{"compound": "cubic BaPbO3", "space_group": "Pm-3m", "method": "CHGNet 0.3.0 (machine-learned potential)", "mean atomic volume [Å³/atom]": 16.6, "experimental value": "BaPbO3 (C2/m): volume 15.47 Å³/atom (diffraction)"}
{"compound": "Ce2TeH4", "space_group": "R-3m", "method": "HSE06", "mean atomic volume [Å³/atom]": 15.9}
{"compound": "ScBiAs₂O₈", "space_group": "Pnc2, No. 30", "method": "r2SCAN", "mean atomic volume [Å³/atom]": 11.9}
{"compound": "L12 PtPd₃", "space_group": "Pm3̄m, No. 221", "system": "under biaxial strain of -3% in the (001) plane", "method": "LDA", "mean atomic volume [Å³/atom]": 14.0}
{"compound": "ScPtIn", "space_group": "P-62m", "method": "PET-MAD-S 1.6 (machine-learned potential)", "mean atomic volume [Å³/atom]": 19.3}
{"compound": "Hg₃Al₃S₃IBr₂", "space_group": "P31m, No. 157", "method": "SOGGA", "mean atomic volume [Å³/atom]": 26.9}
{"compound": "Mg₃RhGa₂", "space_group": "Immm, No. 71", "method": "MACE-MPA-0 (machine-learned potential)", "remark": "doubtful: it relaxed to a cell whose proportions differ from the given one's by over 8%", "mean atomic volume [Å³/atom]": 18.3}
{"compound": "ZrTaSn", "space_group": "P4/nmm, No. 129", "method": "optB88-vdW", "mean atomic volume [Å³/atom]": 21.3}
{"compound": "Al₂B₃N₅", "space_group": "I4̄m2, No. 119", "method": "r2SCAN+D4", "mean atomic volume [Å³/atom]": 7.5}
{"compound": "Sr₃As₂P", "space_group": "P6̄2m, No. 189", "method": "LDA", "mean atomic volume [Å³/atom]": 28.2}
{"compound": "KBeSb", "space_group": "P-6m2", "method": "PET-OMAD-S (machine-learned potential)", "mean atomic volume [Å³/atom]": 27.0}
{"compound": "Rh₂PdAuNi₄Ge₄", "space_group": "I4mm, No. 107", "method": "PET-OMAD-S (machine-learned potential)", "mean atomic volume [Å³/atom]": 13.2}
{"compound": "Ti₂PtS₄Se₂", "space_group": "C2/m, No. 12", "method": "r2SCAN+D3(BJ)", "mean atomic volume [Å³/atom]": 20.2}
{"compound": "K₂H₆PbO₆", "space_group": "R3̄, No. 148", "method": "PBEsol", "remark": "doubtful: it relaxed to a cell whose proportions differ from the given one's by over 8%", "mean atomic volume [Å³/atom]": 10.8}
{"compound": "AgScSiSe₄", "space_group": "I4̄, No. 82", "method": "PET-MAD-S 1.6 (machine-learned potential)", "mean atomic volume [Å³/atom]": 26.1}
{"compound": "Pb5Sb2OTe", "space_group": "P4/mmm", "method": "r2SCAN", "mean atomic volume [Å³/atom]": 30.4}